First-principles data

Q: What does GGA-PBEsol give for BCoFe (Ima2, #46)?
A: The lattice constant a is 4.147 Å, the lattice constant b is 4.976 Å, the lattice constant c is 4.968 Å, the density is 8.136 g/cm³, the mean distance to the nearest neighbour is 2.104 Å and the shortest distance from B to its first shell of neighbours is 2.074 Å.

Task: estimate the GGA-PBEsol result for half-Heusler CoNbSb ((001)-plane biaxial strain: +2.4%).
Answer: density 8.595 g/cm³, mean distance to the nearest neighbour 2.581 Å, shortest distance from Co to its first shell of neighbours 2.581 Å, longest distance from Co to its first shell of neighbours 2.581 Å and strain normal to the (001) plane -1.767 %
As measured, unstrained CoNbSb (half-Heusler, F-43m) has a density of 8.853 g/cm³ (polycrystal, from lattice constant, hot pressed at 1000 C, X-ray density).

Task: estimate the PET-OMat-S (machine-learned potential) result for CrGdGe3 (P6_3/mmc, #194).
Answer: elastic constant C44 40.05 GPa, Poisson's ratio (Hill average) 0.304, longitudinal speed of sound in a polycrystal 4.544 km/s, transverse speed of sound in a polycrystal 2.411 km/s and elastic Debye temperature 303.3 K

Q: What does GGA-PBEsol give for Hf2N2O (Cc, #9)?
A: The volume is 12.3 Å³/atom.

Task: estimate the r²SCAN result for TaNbO5 (Pmc21) (-2.25% biaxial strain in the (001) plane).
Answer: longest distance from Ta to its first shell of neighbours 2.047 Å and strain normal to the (001) plane 1.243 %

Task: estimate the SevenNet-l3i5 (machine-learned potential) result for ε-FeSi (P213).
Answer: longitudinal speed of sound in a polycrystal 6.641 km/s, transverse speed of sound in a polycrystal 3.297 km/s and elastic Debye temperature 495.1 K
In the lab, it shows a Debye temperature of 680 K (single crystal, from elastic constants, from measured low-temperature elastic constants).

Q: What does GGA-PBE give for Mo3N4Zr (P2/m, #10)?
A: The density of states within about 0.2 eV of the Fermi level is 0.456 states/eV per atom.

Task: estimate the PBE+D3 result for Bi2Sb4Te9 (P-3m1, #164) ((0001)-plane biaxial strain: -3%).
Answer: theoretical band gap 0.32 eV

Task: estimate the PET-MAD-S 1.6 (machine-learned potential) result for delta-titanium mononitride ((001)-plane biaxial strain: +1%).
Answer: energy relative to the unstrained cell 3.496 meV/atom and mean in-plane stress, positive in tension 5.731 GPa

Q: What does r2SCAN+rVV10 give for ZrMoS4 (P-6m2) (+3% biaxial strain in the (0001) plane)?
A: The theoretical band gap is 0.00 eV.

Task: estimate the revTPSS result for CSi9 (I-4m2, #119) (remark: doubtful).
Answer: density of states within about 0.2 eV of the Fermi level 0.046 states/eV per atom

Q: What does PBE+D3(BJ) give for WMoS4 (P-3m1) (-2% biaxial strain in the (0001) plane)?
A: The lattice constant a is 3.088 Å, the lattice constant c is 24.36 Å, the density is 6.736 g/cm³, the mean distance to the nearest neighbour is 2.391 Å, the shortest distance from S to its first shell of neighbours is 2.386 Å and the longest distance from S to its first shell of neighbours is 2.395 Å.

Q: What does PBE+U give for Co2Cs2F8Sr (R-3m, #166)?
A: The energy of formation is -2.91 eV/atom.

Q: What does MACE-MPA-0+D3(BJ) (machine-learned potential) give for alpha-cuprous aluminum chloride (+1% [001] uniaxial strain, lateral dimensions fixed)?
A: The energy relative to the unstrained cell is 0.199 meV/atom and the uniaxial stress, positive in tension is 0.258 GPa.

Task: estimate the SevenNet-l3i5 (machine-learned potential) result for FeMnO6Sb2 (R3, #146) (uniaxially strained by +3% along [0001]).
Answer: energy relative to the unstrained cell 2.748 meV/atom and uniaxial stress, positive in tension 2.191 GPa

Task: estimate the r²SCAN result for YScAl4N6 (Cm) (-0.75% biaxial strain in the (001) plane).
Answer: hole mass (harmonic mean over directions) 0.515 m_e, energy relative to the unstrained cell 0.747 meV/atom and mean in-plane stress, positive in tension -1.756 GPa